DFT results

WC gives cubic Ir-Li-In compound IrLiIn₂ (space group Fm3̄m) a calculated band gap E_g of 0.00 eV.

r2SCAN50 predicts that rhombohedral aluminum gallium tin iodide AlGaSnI₆ (space group R3) (uniaxial strain ε = +0.5% along [11̄00]) has a calculated band gap E_g of 4.94 eV.

HSE06 predicts that orthorhombic scandium tin nitride Sc₂SnN (space group Immm) has a calculated band gap E_g of 0.00 eV.

HSE06+D3(BJ) predicts that LaSc2H3At6 (space group Cm) has a calculated band gap E_g of 2.63 eV.

DD-PBE0 predicts that tetragonal InGaB₂N₄ (space group I4̄2m) has a calculated band gap E_g of 3.23 eV.

HSE06 gives K3Co2BiO6 (space group C2/m) (remark: not the ground state) a calculated band gap E_g of 1.99 eV.

evGW0@r2SCAN gives trigonal rubidium potassium niobium oxide RbK₂Nb₃O₉ (space group P3m1) a calculated band gap E_g of 4.11 eV.

HSE06 predicts that SrYInSnO6 (space group R3) has a calculated band gap E_g of 3.99 eV.

HISS predicts that tetragonal titanium nickel hydride Ti₂NiH₂ (space group I4/mmm) (remark: doubtful: it relaxed to a cell whose proportions differ from the given one's by over 8%) has a calculated band gap E_g of 0.00 eV.

PBEsol gives orthorhombic Ba-Sr-Zn compound Ba₂SrZn (space group Cmm2) (remark: doubtful: it relaxed to a cell whose proportions differ from the given one's by over 8%) a calculated band gap E_g of 0.00 eV.

HSE06 gives tetragonal magnesium cadmium rhodium nitride MgCdRh₂N₂ (space group P4/mmm) a calculated band gap E_g of 0.00 eV.

r2SCAN+rVV10 gives tetragonal W-Mo compound W₃Mo₅ (space group P4/mmm) (same cell size and shape as W₃Cr₅) a calculated band gap E_g of 0.00 eV.

LDA gives LiO (space group C2/m) (-3.6% uniaxial strain along [010]) a calculated band gap E_g of 2.69 eV. In the lab, unstrained LiO (P63/mmc) shows an optical gap of 3.0 eV (powder, 295 K, UV/Vis diffuse reflectance).

PBEsol gives tetragonal NbGeAs (space group P4/nmm) a calculated band gap E_g of 0.00 eV.

r2SCAN50 predicts that rhombohedral C₅Sb₄ (space group R3c) has a calculated band gap E_g of 1.45 eV.

TM gives hexagonal Ti-Nb-Al compound TiNbAl (space group P6₃/mmc) a calculated band gap E_g of 0.00 eV.